{"formula": "3R-MoTe2", "sg": "R3m", "case": "sheet, 3 layers", "xc": "rev-vdW-DF2", "remark": "doubtful", "electron affinity [eV]": 4.06, "expt.": "MoTe2 (P63/mmc): electron affinity = 4.14 eV (film, 5.6 nm, UPS valence edge combined with the Tauc gap)"}
{"formula": "ordered Mg0.5Zn0.5O(11-20)", "sg": "R-3m", "case": "4.5 Å thick film", "xc": "PBEsol", "mean distance to the nearest neighbour [Å]": 2.006, "distance between the film's outermost nuclei [Å]": 2.928, "shortest distance between two atoms [Å]": 1.988}
{"formula": "anti-CdI2-type Ti2O", "sg": "P-3m1", "xc": "PBE", "density of states within about 0.2 eV of the Fermi level [states/eV per atom]": 0.363, "mean Fermi velocity [10⁵ m/s]": 3.817}
{"formula": "ordered W0.5Mo0.5Si2", "sg": "Cmmm", "xc": "PBE", "bulk modulus [GPa]": 212}
{"formula": "SnMgO2", "sg": "P2_1/m", "xc": "PBEsol", "calculated smallest direct gap [eV]": 2.286}
{"formula": "trigonal Cs3Sb2Br9", "sg": "P-3m1", "xc": "PBE", "calculated widest gap near the Fermi level [eV]": 2.014, "calculated gap between filled and empty levels [eV]": 2.014, "expt.": "optical gap = 2.31 eV (layered vacancy-ordered perovskite, powder, UV-vis reflectance)"}
{"formula": "rock-salt scandium nitride", "sg": "Fm-3m", "xc": "vdW-DF2", "remark": "doubtful: so small a gap may close between the k-points", "calculated band gap [eV]": 0.06, "expt.": "band gap = 0.9 eV"}
{"formula": "Hg3Cd3S3TeSe2", "sg": "P31m", "xc": "PBE", "formation energy [eV/atom]": -0.38}
{"formula": "HfO2", "case": "(100) film, about 9 Å thick", "xc": "HSE06", "calculated smallest direct gap [eV]": 4.605}
{"formula": "Ni2Pt", "sg": "P2_1/m", "xc": "MACE-MPA-0 (machine-learned potential)", "volume [Å³/atom]": 12.7}
{"formula": "SnZrHfSe6", "sg": "P3m1", "case": "arsenic substituting for selenium (site 1 of 6), 1/24 substitution", "xc": "PBE+D3(BJ)", "remark": "doubtful", "net spin moment of the cell [μB]": 0.925}
{"formula": "MoSeTe", "sg": "P-6m2", "case": "neutral selenium vacancy, periodic cell with 24 atoms", "xc": "HSE06", "calculated widest gap near the Fermi level [eV]": 0.362, "calculated gap between filled and empty levels [eV]": 0.362}